Calculated properties

According to GGA-PBEsol, hexagonal La2O3 [P-3m1] (at 6 GPa) has a G_VRH of 53.05 GPa, a Young's modulus E in the Hill approximation of 142.1 GPa, a C11 of 252.3 GPa, a C12 of 157.6 GPa and a C13 of 110.8 GPa.
According to GGA-PBEsol, SnSi3 [P3m1] (-2.4% biaxial strain in the (0001) plane) has a G_VRH of 38.91 GPa, a Young's modulus E in the Hill approximation of 101.4 GPa, a C11 of 138.6 GPa, a C12 of 68.86 GPa, a C13 of 44.85 GPa and a C33 of 177.3 GPa.
At the PET-OMAD-S (machine-learned potential) level, WC-type molybdenum monocarbide (at a pressure of 10 GPa) shows a G_VRH of 230.6 GPa, a Young's modulus E in the Hill approximation of 572.0 GPa, a C11 of 621.2 GPa, a C12 of 199.6 GPa, a C13 of 214.5 GPa and a C33 of 838.4 GPa.
According to PET-OMAD-S (machine-learned potential), CaBe2As2 [P-3m1] has a G_VRH of 47.44 GPa, a Young's modulus E in the Hill approximation of 116.7 GPa, a C11 of 152.7 GPa, a C12 of 30.18 GPa, a C13 of 34.68 GPa and a C33 of 142.4 GPa.
When ZnO (wurtzite, P63mc) is measured, the shear modulus is 45 GPa and the Young's modulus is 124 GPa. At the GGA-PBEsol level, zinc oxide [F-43m, No. 216] shows a G_VRH of 38.82 GPa, a Young's modulus E in the Hill approximation of 107.0 GPa, a C11 of 171.9 GPa, a C12 of 134.4 GPa and a C44 of 62.93 GPa.
At the PET-OMAD-S (machine-learned potential) level, Sn4SbAs3 [Pm-3m, No. 221] shows a G_VRH of 27.78 GPa, a Young's modulus E in the Hill approximation of 72.90 GPa, a highest Γ-point phonon frequency of the simulation cell of 165.2 cm^-1, a ν_H of 0.312, a longitudinal sound velocity v_l (polycrystalline) of 3.828 km s⁻¹ and a v_t (polycrystal) of 2.001 km s⁻¹.
As measured, InP (F-43m) at ambient pressure has a C44 of 45.6 GPa (298 K). As measured, InP (zincblende, F-43m) at ambient pressure has a shear modulus of 36.5 GPa (isotropic polycrystal average), a Young's modulus of 93.8 GPa (isotropic polycrystal average), a C11 of 101.1 GPa (300 K) and a C12 of 56.1 GPa (300 K). At the GGA-PBEsol level, zinc-blende indium phosphide (at a pressure of 3 GPa) shows a G_VRH of 31.94 GPa, a Young's modulus E in the Hill approximation of 84.64 GPa, a C11 of 107.2 GPa, a C12 of 67.18 GPa and a C44 of 43.70 GPa.
Measurements on SiC (F-43m) find a shear modulus of 192 GPa (zinc blende (3C, beta), quoted earlier experiment), a Young's modulus of 490 GPa (β, whisker), a C11 of 390 GPa (cubic), a C12 of 142 GPa (β, single crystal, 298 K) and a C44 of 250 GPa (3C). At the GGA-PBEsol level, 3C-silicon carbide [F-43m, No. 216] shows a G_VRH of 187.9 GPa, a Young's modulus E in the Hill approximation of 439.1 GPa, a C11 of 389.6 GPa, a C12 of 136.7 GPa and a C44 of 244.9 GPa.
At the EAM (force field) level, W5Mo3 [R32, No. 155] shows a G_VRH of 127.3 GPa, a Young's modulus E in the Hill approximation of 331.5 GPa, a C11 of 441.6 GPa, a C12 of 188.7 GPa, a C13 of 209.1 GPa and a C33 of 417.6 GPa.
According to PET-MAD-S 1.6 (machine-learned potential), VWN [P4/nmm, No. 129] has a G_VRH of 115.5 GPa, a Young's modulus E in the Hill approximation of 303.7 GPa, a C11 of 447.7 GPa, a C12 of 270.4 GPa, a C13 of 145.8 GPa and a C33 of 451.7 GPa.
In the lab, BAs (F-43m) at ambient pressure shows a C44 of 173 GPa (single crystal, 295 K, picosecond interferometry). In the lab, BAs (cubic, F-43m) at ambient pressure shows a shear modulus of 128 GPa, a Young's modulus of 388 GPa (single crystal) and a C11 of 285 GPa (single crystal, 298 K). In the lab, BAs (zinc blende, F-43m) at ambient pressure shows a C12 of 79.5 GPa (single crystal, from C11 and literature bulk modulus). At the GGA-PBE level, cubic BAs [F-43m] (at 3 GPa) shows a G_VRH of 129.1 GPa, a Young's modulus E in the Hill approximation of 298.4 GPa, a C11 of 281.4 GPa, a C12 of 75.72 GPa and a C44 of 150.4 GPa.
At the GGA-PBEsol level, Ca2Bi [I4/mmm, No. 139] shows a G_VRH of 24.51 GPa, a Young's modulus E in the Hill approximation of 59.32 GPa, a C11 of 60.46 GPa, a C12 of 17.63 GPa, a C13 of 16.86 GPa and a C33 of 87.06 GPa.
According to GGA-PBEsol, AlB2N3 [I-4m2, No. 119] has a G_VRH of 221.8 GPa, a Young's modulus E in the Hill approximation of 534.5 GPa, a C11 of 670.9 GPa, a C12 of 40.30 GPa and a C13 of 173.2 GPa.
According to GGA-PBEsol, CdZnSe2 [R3m] has a G_VRH of 20.25 GPa, a Young's modulus E in the Hill approximation of 54.28 GPa, a C11 of 86.03 GPa, a C12 of 40.89 GPa and a C13 of 38.62 GPa.
When unstrained Si (Fd-3m) is measured, the shear modulus is 68.1 GPa (treated as isotropic solid) and the longitudinal speed of sound is 9101 m/s. When unstrained Si (cubic, Fd-3m) is measured, the Poisson's ratio is 0.28. When unstrained Si (phase not stated) is measured, the Young's modulus is 160 GPa (membrane material). At the GGA-PBEsol level, hexagonal diamond silicon [P63/mmc, No. 194] (+3% (10-10) biaxial strain) shows a G_VRH of 57.76 GPa, a Young's modulus E in the Hill approximation of 138.1 GPa, a strain energy per atom of 22.82 meV/atom, a mean in-plane normal stress in the tension-positive convention of 5.812 GPa, a ν_H of 0.195 and a longitudinal sound velocity v_l (polycrystalline) of 8.273 km s⁻¹.
At the PET-OMat-S (machine-learned potential) level, half-Heusler ZrCoAs shows a G_VRH of 83.35 GPa, a Young's modulus E in the Hill approximation of 206.8 GPa, a C11 of 254.8 GPa, a C12 of 72.17 GPa, a C44 of 78.44 GPa and a ν_H of 0.241.
According to GGA-PBE, Cs3NaF4 [Pm-3m] has a G_VRH of 10.70 GPa, a Young's modulus E in the Hill approximation of 27.76 GPa, a highest Γ-point phonon frequency of the simulation cell of 169.7 cm^-1, a ν_H of 0.297, a longitudinal sound velocity v_l (polycrystalline) of 3.051 km s⁻¹ and a v_t (polycrystal) of 1.638 km s⁻¹.
In experiments on GeO2 (P42/mnm), the shear modulus is 150.8 GPa (rutile structure, 298 K, isotropic average), the Young's modulus is 378 GPa (tetragonal), the C11 is 337.2 GPa (single crystal, ultrasonics), the C12 is 188.2 GPa (rutile structure, 298 K) and the C13 is 187.4 GPa (rutile structure, 298 K). At the GGA-PBEsol level, tetragonal germanium dioxide (rutile-type starting structure) shows a G_VRH of 131.1 GPa, a Young's modulus E in the Hill approximation of 330.3 GPa, a C11 of 289.5 GPa, a C12 of 172.3 GPa and a C13 of 167.6 GPa.
In experiments on Zr (P63/mmc) at ambient pressure, the shear modulus is 36.1 GPa (low reliability), the Young's modulus is 90 GPa, the C11 is 144 GPa, the C12 is 72.8 GPa (single crystal, ultrasonic) and the C13 is 65.3 GPa (single crystal, 298 K). In experiments on Zr (hcp, P63/mmc) at ambient pressure, the C33 is 164.8 GPa (single crystal, 298 K). According to PET-OMAD-S (machine-learned potential), α-zirconium [P63/mmc, No. 194] (at a pressure of 3 GPa) has a G_VRH of 27.90 GPa, a Young's modulus E in the Hill approximation of 76.41 GPa, a C11 of 128.7 GPa, a C12 of 77.37 GPa, a C13 of 74.95 GPa and a C33 of 169.2 GPa.
At the GGA-PBEsol level, Li2ICl [P4/mmm, No. 123] shows a G_VRH of 16.81 GPa, a Young's modulus E in the Hill approximation of 41.59 GPa, a highest Γ-point phonon frequency of the simulation cell of 333.0 cm^-1, a ν_H of 0.237, a longitudinal sound velocity v_l (polycrystalline) of 3.790 km s⁻¹ and a v_t (polycrystal) of 2.225 km s⁻¹.
At the PET-OMat-S (machine-learned potential) level, TaRuRhAl [P4mm, No. 99] shows a G_VRH of 70.82 GPa, a Young's modulus E in the Hill approximation of 191.0 GPa, a C11 of 282.1 GPa, a C12 of 150.6 GPa, a C13 of 190.4 GPa and a C33 of 269.0 GPa.
According to GGA-PBEsol, Y2AsP [P4/mmm, No. 123] has a G_VRH of 58.62 GPa, a Young's modulus E in the Hill approximation of 143.6 GPa, a highest Γ-point phonon frequency of the simulation cell of 255.1 cm^-1, a mixing enthalpy with respect to Fm-3m YAs and Fm-3m YP of 9.637 meV/atom, a ν_H of 0.225 and a longitudinal sound velocity v_l (polycrystalline) of 5.661 km s⁻¹.
At the GGA-PBEsol level, copper tantalum sulfide [I-42m, No. 121] shows a G_VRH of 19.52 GPa, a Young's modulus E in the Hill approximation of 54.72 GPa, a C11 of 112.8 GPa, a C12 of 84.06 GPa and a C13 of 81.39 GPa.
At the PET-OMat-S (machine-learned potential) level, CoCuAl3 [P3m1] shows a G_VRH of 76.54 GPa, a Young's modulus E in the Hill approximation of 189.2 GPa, a C11 of 214.6 GPa, a C12 of 79.16 GPa, a C13 of 57.48 GPa and a C33 of 259.9 GPa.
At the LDA level, SnSi5 [I-4m2, No. 119] shows a G_VRH of 55.67 GPa, a Young's modulus E in the Hill approximation of 137.1 GPa, a C11 of 167.2 GPa, a C12 of 32.47 GPa and a C13 of 56.59 GPa.
According to GGA-PBEsol, CdZnSeTe [P3m1] has a G_VRH of 17.34 GPa, a Young's modulus E in the Hill approximation of 46.44 GPa, a C11 of 68.07 GPa, a C12 of 36.54 GPa, a C13 of 32.92 GPa and a C33 of 94.55 GPa.
According to PET-OMAD-S (machine-learned potential), MoPt2-type VPt2 [Immm, No. 71] has a G_VRH of 116.3 GPa, a Young's modulus E in the Hill approximation of 303.8 GPa, a ν_H of 0.306, a longitudinal sound velocity v_l (polycrystalline) of 4.913 km s⁻¹, a v_t (polycrystal) of 2.596 km s⁻¹ and a θ_D from elastic constants of 357.2 K.
At the GGA-PBEsol level, SiGe [Imm2, No. 44] shows a G_VRH of 40.51 GPa, a Young's modulus E in the Hill approximation of 102.7 GPa, a ν_H of 0.268, a Vickers hardness (empirical model) of 6.117 GPa, a longitudinal sound velocity v_l (polycrystalline) of 5.860 km s⁻¹ and a v_t (polycrystal) of 3.300 km s⁻¹.
At the PET-OMAD-S (machine-learned potential) level, calcite-type zinc carbonate shows a G_VRH of 58.07 GPa, a Young's modulus E in the Hill approximation of 151.1 GPa, a C11 of 257.4 GPa, a C12 of 106.8 GPa, a C13 of 72.72 GPa and a C33 of 163.1 GPa.
According to GGA-PBEsol, antifluorite Na2Se [Fm-3m] (at 1 GPa) has a G_VRH of 15.74 GPa, a Young's modulus E in the Hill approximation of 40.16 GPa, a C11 of 50.74 GPa, a C12 of 19.42 GPa and a C44 of 15.79 GPa.
According to PET-MAD-S 1.6 (machine-learned potential), vacancy-ordered double perovskite cesium hafnium iodide has a G_VRH of 5.48 GPa, a Young's modulus E in the Hill approximation of 14.01 GPa, a C11 of 15.67 GPa, a C12 of 7.98 GPa, a C44 of 6.95 GPa and a ν_H of 0.279.
At the MACE-MPA-0 (machine-learned potential) level, Ga2BAs2Sb [I-4m2] shows a G_VRH of 25.71 GPa, a Young's modulus E in the Hill approximation of 68.07 GPa, a C11 of 88.76 GPa, a C12 of 35.01 GPa, a C13 of 59.87 GPa and a C33 of 114.4 GPa.